Computed values

* Hf2CoAs in P21/m, (20-1) surface: r2SCAN electron work function 3.82 eV
* MgZr4N5 in I4/m: r2SCAN formation energy of the most stable exchange antisite pair 0.29 eV
* fcc Rh (111): RPBE Ead of H using RPBE -0.40 eV, Ead of S using RPBE -1.95 eV, ΔE_H* − ΔE_S* (RPBE) 1.55 eV
* Sc3FeSi3 in C2/m, elements: metals: r2SCAN formation energy of the most stable exchange antisite pair 2.16 eV
* Ce2 Co12 P7 (12-31) in No. 174: r2SCAN surface energy γ 1.66 J/m^2
* Ho4PdGa12 in Im-3m, (100) surface: RPBE non-dissociative N2 adsorption energy with the RPBE functional -0.29 eV
* La3Pd3Zn3H2 in P-62m, no spin: r2SCAN E_form -0.61 eV per atom
* As2 Ca1 Zn2 in No. 164: r2SCAN E_form -0.81 eV per atom
* Hf2NiAs in P21/m: r2SCAN modulus of rigidity (G) 92 GPa, E-modulus 232 GPa
* Ca2FeIr5B2 in P4/mbm: r2SCAN mass per unit volume 13.40 g cm⁻³, decomposition energy ΔEd (compound minus competing phases) 115 meV per atom, E_coh per atom 6.16 eV per atom, D(EF) 0.26 per eV per atom
* ordered CuGaSe0.5S1.5 in No. 5: r2SCAN theoretical VBM–CBM gap 1.07 eV [experiment: CuGaSe0.5S1.5 (alloy, I-42d): optical gap = 2.14 eV (absorption)]
* Hg7 Nd2 in No. 164: r2SCAN (remark: 4f levels left out) theoretical VBM–CBM gap 0.00 eV
* Ga1 La2 Rh3 (01-12) in No. 166: r2SCAN surface energy γ 1.21 J/m^2
* wurtzite SiC: an optimally tuned hybrid theoretical VBM–CBM gap 3.48 eV [experiment: band gap = 3.3 eV (2H, 298 K, indirect, approximate)]
* ferroelectric orthorhombic ZrO2, N interstitial: SCAN (remark: may include the filling of a band) N–host binding energy for a single guest atom -4.76 eV
* Na1 P1 in No. 19: r²SCAN+rVV10 volume 20.7 Å^3/atom [experiment: volume = 21.60 Å³/atom (diffraction)]
* Sb3AsS6 in Pmc21, (010) surface: the study of adsorption in HSE06+D4 (starting from r²SCAN+rVV10's structures) ΔE_ads(CO) at the HSE06-D4 level -0.35 eV
* Cs2RbYF6 in Fm-3m: r2SCAN r2SCAN electronic dielectric constant 2.12
* Ca1 Ge1 Sr1 (101) in No. 62: r2SCAN surface energy γ 0.74 J/m^2
* Ga2 Mg1 Pd3 in No. 164: r2SCAN E_form -0.67 eV per atom
* luzonite Ga0.75Al0.25As in No. 215: r2SCAN mass per unit volume 4.88 g cm⁻³, decomposition energy ΔEd (compound minus competing phases) 3 meV per atom, E_coh per atom 3.43 eV per atom
* ordered Sb2Te1.5S1.5 in No. 8: the study of doping limits (r²SCAN+rVV10, against HSE06's band edges) EC − EF at the n-type doping limit 0.19 eV, EF − EV at the p-type doping limit -0.43 eV
* Al15 As4 Cr1 Sb12 in No. 160: r²SCAN+rVV10 modulus of rigidity (G) 27 GPa, E-modulus 71 GPa
* Ge2 Mn3 Ni7 in No. 139: r2SCAN theoretical VBM–CBM gap 0.00 eV